[r2SCAN] In₇P₅As₂ (C2), C2 order with 48% unlike pairs: harmonic average of the effective mass of holes over crystal directions = 0.129 m_0
[PBE] TiSiC₂ (Cm), +1.6% biaxial strain in the (001) plane: harmonic average of the effective mass of holes over crystal directions = 0.937 m_0, strain energy = 6.210 meV/atom, average in-plane stress (σ_xx + σ_yy)/2 (tensile > 0) = 5.183 GPa
[PBE] Hf₂Sn₃O₁₀ (R3̄m): harmonic average of the effective mass of holes over crystal directions = 1.500 m_0
[LDA] TiSi₃O₈ (Cmmm), -2.4% biaxial strain in the (100) plane: harmonic average of the effective mass of holes over crystal directions = 1.505 m_0
[LDA] HfO₂ (Pca2₁), +3% biaxial strain in the (001) plane, other dimensions held: harmonic average of the effective mass of holes over crystal directions = 1.880 m_0
[PBE+D3(BJ)] WMo2S4Se2 (Cm), -0.75% uniaxial strain along [010]: harmonic average of the effective mass of holes over crystal directions = 0.754 m_0, strain energy = 0.717 meV/atom, axial stress under uniaxial loading (tensile positive) = -1.592 GPa
[PBE] MgCdZn₂O₄ (Pm), +3% biaxial strain in the (100) plane, other dimensions held (remark: doubtful): harmonic average of the effective mass of holes over crystal directions = 0.450 m_0
[PBEsol] CaMg₂Bi₂ (P3̄m1), +1% biaxial strain in the (0001) plane, other dimensions held: harmonic average of the effective mass of holes over crystal directions = 0.077 m_0, strain energy = 1.713 meV/atom, average in-plane stress (σ_xx + σ_yy)/2 (tensile > 0) = 0.945 GPa; vs experimental value: unstrained CaMg2Bi2 (P-3m1): hole mass = 0.46 m_e (single crystal, density-of-states mass from room-temperature Seebeck and Hall data)
[PBEsol] perovskite YGaO₃: harmonic average of the effective mass of holes over crystal directions = 1.131 m_0, G_VRH = 86.64 GPa, VRH-averaged elastic modulus E = 225.9 GPa, isotropic Poisson ratio (VRH) = 0.304, longitudinal sound velocity v_l (polycrystalline) = 7.000 km/s
[WC] B1 AgBr, +0.5% biaxial strain in the (111) plane (remark: doubtful): harmonic average of the effective mass of holes over crystal directions = 0.497 m_0; vs experimental value: unstrained AgBr (Fm-3m): hole mass = 1.71 m_e (single crystal, polaron mass; one of two values from band anisotropy, cyclotron resonance)
[PBE] ordered Ga₁.₅Al₀.₅O₃ (Cm), -0.75% uniaxial strain along [001] (remark: doubtful): harmonic average of the effective mass of holes over crystal directions = 3.485 m_0
[PBEsol] MnBiS₂Cl (C2/m), +3% biaxial strain in the (001) plane: harmonic average of the effective mass of holes over crystal directions = 0.525 m_0, highest spin moment of any atom = 4.262 μB, strain energy = 9.658 meV/atom, average in-plane stress (σ_xx + σ_yy)/2 (tensile > 0) = 2.447 GPa
[PBEsol] half-Heusler ZrCoBi: harmonic average of the effective mass of holes over crystal directions = 1.189 m_0
[PBEsol] Ba₂BiTaO₆ (Amm2), on the lattice of Pb2BiTaO6 (remark: doubtful): harmonic average of the effective mass of holes over crystal directions = 0.316 m_0
[PBE] MgZnSn₂O₆ (Cm) (remark: doubtful): harmonic average of the effective mass of holes over crystal directions = 3.140 m_0
[r2SCAN] Li2BiNbO6 (Fm-3m), on the lattice of Li2TaNbO6 (remark: doubtful): harmonic average of the effective mass of holes over crystal directions = 1.482 m_0
[PBE] LaY₂LuO₆ (Cm), +1.5% biaxial strain in the (100) plane, other dimensions held (remark: doubtful): harmonic average of the effective mass of holes over crystal directions = 2.148 m_0
[PBE+D3(BJ)] Cd₂ZnCl₆ (P3̄m1), +1.5% uniaxial strain along [11-20] (remark: doubtful): harmonic average of the effective mass of holes over crystal directions = 1.780 m_0
[GFN1-xTB (tight binding)] GeSi₅ (Pmma): harmonic average of the effective mass of holes over crystal directions = 0.273 m_0
[PBEsol] Ca₂HfSnO₆ (Pmm2) (remark: doubtful): harmonic average of the effective mass of holes over crystal directions = 1.605 m_0
[MS2] InGa₄AlN₆ (P3m1), -1% uniaxial strain along [0001]: harmonic average of the effective mass of holes over crystal directions = 0.612 m_0
[PBE+D3(BJ)] HfZrS₃Se (P3m1), +2% uniaxial strain along [0001]: harmonic average of the effective mass of holes over crystal directions = 0.291 m_0, strain energy = 0.985 meV/atom, axial stress under uniaxial loading (tensile positive) = 0.757 GPa
[PBE+D3] SrBi₂O₄, ultrathin sheet, +1.5% biaxial strain in its plane: harmonic average of the effective mass of holes over crystal directions = 2.945 m_0
[PBEsol] SnSrTi₂O₆ (P4/mmm): harmonic average of the effective mass of holes over crystal directions = 0.441 m_0